- LiZrRuAs (F-43m): vdW-DF-cx volume 15.0 Å³/atom
- Na2 S3 Se1 Si1 Sr1 (Cm): r²SCAN transverse speed of sound in a polycrystal 2.543 km/s, elastic Debye temperature 294.0 K
- Ba3SrTa2O9 (P-3m1), +2.4% biaxial strain in the (10-10) plane, other dimensions held: PET-OMat-S (machine-learned potential) energy relative to the unstrained cell 10.71 meV/atom, mean in-plane stress, positive in tension 4.128 GPa
- Al1 Mg1 Zn1 (Cmcm): r²SCAN density of states within about 0.2 eV of the Fermi level 0.317 states/eV per atom, Drude plasma energy (mean over directions) 7.753 eV, resistivity times mean free path, ρλ (mean over directions) 9.690 10⁻¹⁶ Ω m²
- CsMg4Sb3 (P4/mmm): PBEsol bulk modulus 23 GPa
- Ag8 Ca1 Sr3 (Cm): HSE06 density of states within about 0.4 eV of the Fermi level 0.336 states/eV per atom, energy of mixing from CaAg2 and SrAg2 in the Imma structure 4.451 meV/atom
- RuRhNiAl3 (P4mm): PBEsol resistivity at 300 K 8.5 μΩ cm
- WC-type NbN, sheared by +3% between the [11-20] and [1-100] axes: PBEsol (remark: doubtful) Drude plasma energy (mean over directions) 1.752 eV [expt.: NbN (Fm-3m): plasma energy = 9.15 eV (film, Drude-Lorentz fit to a published dielectric function)]
- Pb6 S2 Se1 Te3 (Cm): PBEsol (remark: doubtful) hole mass (harmonic mean over directions) 0.099 m_e
- Al1 Br5 Cs2 (P4/mmm): DSH calculated band gap 5.70 eV
- Pb3 Se2 Sn2 Te3 (R3m): PET-OMAD-S (machine-learned potential) bulk modulus 44 GPa
- trigonal BaSi2: HSEsol volume 24.7 Å³/atom [expt.: volume = 25.20 Å³/atom (diffraction)]
- Ca2 Ge1 O4 (Fddd), in the unit cell of Sr2GeO4: r²SCAN mean distance to the nearest neighbour 1.987 Å, mean distance from the Ca site to its 6 nearest neighbours 2.522 Å
- As3 B4 Bi3 In2 (P3m1), in the unit cell of In2B4As3Sb3: r2SCAN+SOC calculated band gap 0.00 eV
- In1 Zr3 (P6_3/mmc): HSE06 bulk modulus 102 GPa
- LiYTe2 (I41/amd): r2SCAN+D3(BJ)-ATM electron effective mass 0.34 m_e